Compound	Symmetry	Case	Theory	Remark	Result	experiment
chalcopyrite ZnSiAs2	-	-	r2SCAN+SOC	-	volume 21.5 Å^3/atom	-
cubic LuH2	-	-	AM05	-	electronic density of states near the Fermi level (within about 0.4 eV) 0.193 states/eV per atom	-
In5NP3As	Imm2, no. 44	-	v2-sregTM	doubtful: the gap is so narrow that the bands may be crossed or inverted	calculated direct band gap 0.079 eV	-
Mg5CdTe3Se3	Pmm2, no. 25	-	revTPSS	doubtful: it includes the strain energy of another functional's geometry	E_form -0.98 eV/atom	-
Na2TiTeO6	Fm-3m, no. 225	-	MACE-MPA-0 (machine-learned potential)	-	Voigt–Reuss–Hill shear modulus 99.79 GPa; Hill-averaged Young's modulus 246.1 GPa; elastic constant C11 315.3 GPa; elastic constant C12 72.59 GPa; elastic constant C44 87.53 GPa; Poisson's ratio (Voigt–Reuss–Hill average) 0.233	-
Ga3AlP2Sb2	P3m1	+2% uniaxial strain along [11-20]	DFT-r2SCAN	-	unit-cell edge length a 4.093 angstrom; cell length c 13.52 angstrom; density 4.529 g/cm^3; average nearest-neighbor distance ⟨d_NN⟩ 2.449 angstrom; minimum first-shell coordination distance d_min of Sb 2.578 angstrom; longest Sb–X distance (X = first-shell neighbor) 2.654 angstrom	-
Ag2GaBSe4	I-4, no. 82	cell parameters taken from Ag2InBSe4	DFT-HSE06	-	calculated direct band gap 1.669 eV	-
Cs5RbCl2Br4	C2/m, no. 12	-	vdW-DF2	-	ΔE_mix vs. Immm Cs3ClBr2 and Immm Rb3ClBr2 4.069 meV/atom	-
Ga2Se2Te	I41md	-	DFT-r2SCAN	-	volume 29.2 Å^3/atom	volume 28.26 Å³/atom (diffraction)
Na2AgAs	Cmcm, no. 63	cell parameters taken from Na2AgSb	mBJ	-	calculated direct band gap 1.712 eV	-
RuAlO4	P21/c, no. 14	-	DFT-PBEsol	-	E_form -1.83 eV/atom	-
CdMn2NAs	Cmcm, no. 63	-	optB88-vdW	-	magnetic moment per atom 0.00 μ_B/atom	-